DFT results

Lu3ScSb4 (space group Pm-3m), +3% uniaxial strain along [111] | PET-OMAD-S+D3(BJ) (machine-learned potential) | volume: 25.5 Å³ per atom
In3PAsSb (space group P3m1) | PET-OMat-S (machine-learned potential) | volume: 30.8 Å³ per atom
Hf2CTe (space group P6_3/mmc) | r2SCAN meta-GGA | volume: 17.5 Å³ per atom
gallium niobate (space group C2/m), +4.5% biaxial strain in the (001) plane | r2SCAN meta-GGA | volume: 13.2 Å³ per atom [measured: unstrained GaNbO4 (C2): volume 12.59 Å³/atom (diffraction)]